When cubic Hf3Sn in Pm-3m, no. 221 is calculated with DFT-HSE06, the mean atomic volume is 21.4 A^3/atom.
We ran DFT-PBEsol on monoclinic Ba2Mg2PBiO in Cm, no. 8 and found that its mean atomic volume is 25.5 A^3/atom.
We ran LAK on orthorhombic La3FeO6 in Cmc21, no. 36 (ferromagnetic (001) planes stacked antiferromagnetically) and found that its highest spin moment of any atom is 3.952 μB.
We ran HISS on monoclinic C2H2Cl4 in P21/c, no. 14 and found that its calculated smallest direct gap is 7.812 eV.
When orthorhombic ordered Ga0.5Al0.5Bi in Pmm2, no. 25 (+3% equibiaxial strain in (001)) is calculated with DFT-r2SCAN, the cell parameter a is 4.644 Å, the cell parameter along the b axis is 4.644 Å, the unit-cell edge length c is 18.41 Å, the calculated density is 6.455 g/cm³, the mean NN distance is 2.782 Å and the d_min(Ga–first shell) is 2.780 Å.
When monoclinic CAsF5N2OSe2 in P21/c, no. 14 is calculated with HSE06+D3, the calculated VBM–CBM gap is 3.29 eV.
When hexagonal Ti2ZnN in P63/mmc, no. 194 (+2% equibiaxial strain in (0001)) is calculated with DFT-r2SCAN, the mean atomic volume is 13.4 A^3/atom.
When CuFeCoSnGe in Pmma (spins parallel) is calculated with DFT-r2SCAN, the magnetic moment is 0.37 μB/atom.
When orthorhombic TaCo in Pmma, no. 51 is calculated with DFT-r2SCAN, the mean atomic volume is 13.9 A^3/atom.
Measurements on PbBr2 (Pnma) find an optical gap of 3.97 eV (8 K, polarized reflectance). We ran GW (G0W0 from r2SCAN) on orthorhombic PbBr2 and found that its calculated VBM–CBM gap is 4.25 eV.
When trigonal Mg3Zn3SeTe5 in P3m1, no. 156 is calculated with DFT-PBEsol, the conduction-band effective mass is 0.19 mₑ.
We ran DFT-r2SCAN on AgCu4NiSn2 in Pmm2 (-3% uniaxial strain along [010]) and found that its electronic DOS in a window of about ±0.2 eV centered on the Fermi energy is 0.328 states/eV per atom, its strain energy Es is 5.195 meV atom⁻¹ and its σ_uniaxial (tensile > 0) is -3.985 GPa.
We ran DFT-r2SCAN on cubic PtCu3 in Pm-3m, no. 221 (uniaxially strained by -1.5% along [110]) and found that its mean atomic volume is 12.4 A^3/atom.
When trigonal NbMoCdC in P-3m1, no. 164 is calculated with r2SCAN+SOC, the electronic DOS in a window of about ±0.2 eV centered on the Fermi energy is 0.565 states/eV per atom.
We ran HSE06+D3 on triclinic PdO2F2 in P-1, no. 2 (0.5 GPa) and found that its cell parameter a is 4.794 Å, its cell parameter along the b axis is 5.359 Å, its unit-cell edge length c is 5.624 Å, its calculated density is 4.654 g/cm³, its mean NN distance is 1.692 Å and its d_min(F–first shell) is 1.970 Å.
When Sn4P5N3 in R3 is calculated with SCAN, the calculated VBM–CBM gap is 0.00 eV.
When trigonal Hf2CN4 in P-3m1, no. 164 (+2% equibiaxial strain in (0001)) is calculated with DFT-HSE06, the calculated smallest direct gap is 3.627 eV, the orientationally averaged effective hole mass (harmonic average) is 1.052 mₑ and the mean in-plane stress (negative in compression) is 6.001 GPa.
We ran MS-B86bl on trigonal Hf2Sn3Se10 in P-3m1, no. 164 and found that its orientationally averaged effective hole mass (harmonic average) is 0.300 mₑ.
We ran DFT-PBEsol on tetragonal LaAu6Si2 in P4/mmm, no. 123 (-0.8% equibiaxial strain in (001)) and found that its electronic DOS in a window of about ±0.2 eV centered on the Fermi energy is 0.340 states/eV per atom, its strain energy Es is 0.461 meV atom⁻¹ and its mean in-plane stress (negative in compression) is -0.598 GPa.
When monoclinic Y2ZnHfO6 in C2/m, no. 12 is calculated with DFT-HSE06 (remark: doubtful), the orientationally averaged effective hole mass (harmonic average) is 0.833 mₑ.
We ran MACE-MPA-0 (machine-learned potential) on orthorhombic HfRhPb in Pnma, no. 62 (+1.5% strain along [100], no Poisson relaxation) and found that its strain energy Es is 1.606 meV atom⁻¹ and its σ_uniaxial (tensile > 0) is 1.667 GPa.
In the lab, LaSO (Cmce) shows a = 13.215, b = 5.943, c = 5.938 Å (diffraction, on the paper's own axes). We ran DFT-r2SCAN on LaSO in Cmce (-1.2% biaxial strain in the (010) plane) and found that its cell parameter a is 13.10 Å, its cell parameter along the b axis is 5.997 Å, its unit-cell edge length c is 5.868 Å, its calculated density is 5.389 g/cm³, its mean NN distance is 2.281 Å and its d_min(S–first shell) is 2.088 Å.
When tetragonal Cr8N in P42/mnm, no. 136 is calculated with DFT-PBEsol, the calculated density is 7.454 g/cm³, the mean NN distance is 2.089 Å, the cell parameter a is 8.238 Å, the unit-cell edge length c is 2.823 Å and the average distance from the Cr site to its first coordination shell is 2.368 Å.
When SrCuZnAs2 in I-4m2 is calculated with DFT (LDA) (remark: doubtful: it includes the strain energy of another functional's geometry), the formation energy per atom is -0.55 eV atom⁻¹.
When Sr2GaP2O8F2 in P21/c (+1.5% biaxial strain in the (001) plane) is calculated with DFT-PBEsol, the calculated VBM–CBM gap is 0.00 eV.
We ran DFT-r2SCAN on orthorhombic SrFeAl2 in Cmcm, no. 63 (remark: not the ground state) and found that its calculated VBM–CBM gap is 0.00 eV.
We ran SOGGA11 on tetragonal FePt4Zn in P4/mmm, no. 123 and found that its mean atomic volume is 14.6 A^3/atom.
When rhombohedral Bi2S2Se in R-3m, no. 166 is calculated with r2SCAN+D3(BJ) (remark: without LO-TO splitting), the ω_max(Γ) is 261 1/cm.
When cubic PuIn3 in Pm-3m, no. 221 is calculated with DFT-HSE06 (remark: not the ground state; doubtful), the polycrystalline longitudinal sound velocity is 2.446 km/s, the polycrystalline transverse sound velocity is 0.939 km/s and the θD from elastic constants is 108.2 K.
When monoclinic Na2ScTiO4 in P2/m, no. 10 is calculated with LAK, the spin polarization near the Fermi level is 99.75 % and the highest spin moment of any atom is 0.818 μB.
When Ti3NbC2N2 in R-3m (at 12 GPa) is calculated with DFT-r2SCAN, the volumetric strain is -3.788 %.
We ran DFT-r2SCAN on Hf2InC MAX phase in P63/mmc, no. 194 (uniaxially strained by -2% along [1-100]) and found that its mean ε_trans is 0.410 %.